DFT results

Within HSE06, with the vacuum from r²SCAN, the (11-20) facet of GaNOZn (P3m1) is found to have an IP (HSE06) of 6.61 eV and a HSE06 electron affinity of 3.97 eV.

The (001) facet of Bi7CdCl11O6 (P-1) was studied in HSE06, with the vacuum from r²SCAN, where its IP (HSE06) equals 8.36 eV and its HSE06 electron affinity equals 5.59 eV.

The (001) facet of As4KrO6Xe (P1) was studied in HSE06, with the vacuum from r²SCAN+rVV10, where its IP (HSE06) equals 6.84 eV and its HSE06 electron affinity of the most stable surface equals 1.25 eV.

The (010) facet of NbO2Br (niobium dioxide bromide) (Ama2) was studied in HSE06, with the vacuum from r²SCAN+rVV10, where its IP (HSE06) equals 8.01 eV and its HSE06 electron affinity of the most stable surface equals 5.21 eV.

The (100) facet of O4PbSi (I4_1/amd) was studied in HSE06, with the vacuum from r²SCAN+rVV10, where its IP (HSE06) equals 9.13 eV and its HSE06 electron affinity equals 7.08 eV.

The (11-20) surface of KLiNb2O6 (R3) was studied in HSE06, with the vacuum from r²SCAN+rVV10, where its IP (HSE06) equals 7.40 eV and its HSE06 electron affinity of the most stable surface equals 2.98 eV.

The (001) facet of FITeTh (P2_1/m) was studied in HSE06, with the vacuum from r²SCAN+rVV10, where its IP (HSE06) equals 6.11 eV and its HSE06 electron affinity equals 3.62 eV.

Within HSE06, with the vacuum from r²SCAN+rVV10, the (0001) surface of PbGeO3 (R-3) is found to have an IP (HSE06) of 5.13 eV and a HSE06 electron affinity of the most stable surface of 1.34 eV.

The (11-20) facet of HgP2S6Sr (P312) (atoms: as cut) was studied in HSE06, with the vacuum from r²SCAN+rVV10, where its IP (HSE06) equals 6.87 eV and its HSE06 electron affinity equals 4.44 eV.

The (111) facet of Tl2SnCl6 (thallium hexachlorostannate) (Fm-3m) (against: GaAs) was studied in HSE06, with the vacuum from r²SCAN+rVV10, where its IP (HSE06) equals 7.91 eV and its HSE06 electron affinity equals 4.45 eV.

Within HSE06, with the vacuum from r²SCAN+rVV10, the (0001) facet of AlAsSeSi (P-3m1) is found to have an IP (HSE06) of 4.49 eV and a HSE06 electron affinity of the most stable surface of 3.70 eV.

The (0001) facet of Br6Cd2Sr (R-3) was studied in HSE06, with the vacuum from r²SCAN+rVV10, where its IP (HSE06) equals 8.05 eV and its HSE06 electron affinity equals 3.85 eV.

The (010) facet of Hg4O28S5Se3 (P1) was studied in HSE06, with the vacuum from r²SCAN+rVV10, where its IP (HSE06) equals 9.65 eV and its HSE06 electron affinity of the most stable surface equals 5.69 eV.

Within HSE06, with the vacuum from r²SCAN+rVV10, the (0001) facet of Br4IP (R-3m) is found to have an IP (HSE06) of 6.65 eV and a HSE06 electron affinity of 4.77 eV.

Within HSE06, with the vacuum from r²SCAN+rVV10, the (110) surface of ZrPtGe (F-43m) is found to have an IP (HSE06) of 4.53 eV and a HSE06 electron affinity of 2.94 eV.

Within HSE06, with the vacuum from r²SCAN+rVV10, the (0001) facet of Cl7GeTl (P-3) is found to have an IP (HSE06) of 8.90 eV and a HSE06 electron affinity of the most stable surface of 5.19 eV.

Within HSE06, with the vacuum from r²SCAN+rVV10, the (010) facet of Al4As2GeI2 (C222_1) is found to have an IP (HSE06) of 4.97 eV and a HSE06 electron affinity of 2.93 eV.

The (0001) facet of GeS6Sn2 (P-31m) was studied in HSE06, with the vacuum from r²SCAN+rVV10, where its IP (HSE06) equals 7.21 eV and its HSE06 electron affinity of the most stable surface equals 5.17 eV.

The (10-14) facet of Bi2O4STh (R-3m) (against: water) was studied in HSE06, with the vacuum from r²SCAN+rVV10, where its IP (HSE06) equals 5.71 eV and its HSE06 electron affinity equals 2.67 eV.

The (01-12) facet of 3R-cuprous aluminate was studied in HSE06, with the vacuum from r²SCAN+rVV10, where its IP (HSE06) equals 5.75 eV and its HSE06 electron affinity equals 2.23 eV.

Within HSE06, with the vacuum from r²SCAN+rVV10, the (0001) facet of Li2PbF6 (lithium hexafluoroplumbate) (P-31m) is found to have an IP (HSE06) of 11.23 eV and a HSE06 electron affinity of 5.95 eV.

Within HSE06, with the vacuum from r²SCAN+rVV10, the (101) surface of PaON (P4/nmm) is found to have an IP (HSE06) of 5.80 eV and a HSE06 electron affinity of the most stable surface of 2.89 eV.

Within HSE06, with the vacuum from r²SCAN+rVV10, the (001) facet of As2BiO8Tl (I-4) is found to have an IP (HSE06) of 8.33 eV and a HSE06 electron affinity of the most stable surface of 5.65 eV.

Within HSE06, with the vacuum from r²SCAN, the (10-1) facet of AsBa2NZn (P2_1/m) is found to have an IP (HSE06) of 2.26 eV and a HSE06 electron affinity of 0.94 eV.

The (001) facet of Cr2O16Pb5V2 (C2) was studied in HSE06, with the vacuum from r²SCAN+rVV10, where its IP (HSE06) equals 6.45 eV and its HSE06 electron affinity of the most stable surface equals 3.15 eV.

The (110) facet of chalcopyrite copper gallium sulfide was studied in HSE06, with the vacuum from r²SCAN+rVV10, where its IP (HSE06) equals 6.02 eV and its HSE06 electron affinity of the most stable surface equals 3.68 eV.

The (10-10) facet of IInO6Zn (P321) was studied in HSE06, with the vacuum from r²SCAN+rVV10, where its IP (HSE06) equals 9.40 eV and its HSE06 electron affinity of the most stable surface equals 6.19 eV.

The (0001) facet of ilmenite-type calcium stannate (against: InP) was studied in HSE06, with the vacuum from r²SCAN+rVV10, where its IP (HSE06) equals 5.12 eV and its HSE06 electron affinity equals 0.28 eV. In the lab, CaSnO3 (Pnma) shows an ionisation energy of 8.305 eV (film, 12 nm, in situ UPS).

Within HSE06, with the vacuum from r²SCAN+rVV10, the (010) surface of monoclinic Cu2GeS3 (Cc) is found to have an IP (HSE06) of 5.77 eV and a HSE06 electron affinity of the most stable surface of 4.25 eV.

Within HSE06, with the vacuum from r²SCAN+rVV10, the (111) facet of antifluorite potassium hexachloropalladate(IV) is found to have an IP (HSE06) of 7.69 eV and a HSE06 electron affinity of the most stable surface of 5.43 eV.

The (100) facet of BrClNb (F-43m) was studied in HSE06, with the vacuum from r²SCAN+rVV10, where its IP (HSE06) equals 4.62 eV and its HSE06 electron affinity of the most stable surface equals 2.19 eV.

Within HSE06, with the vacuum from r²SCAN+rVV10, the (100) surface of TlNbOBr4 (C2) is found to have an IP (HSE06) of 7.04 eV and a HSE06 electron affinity of the most stable surface of 5.26 eV.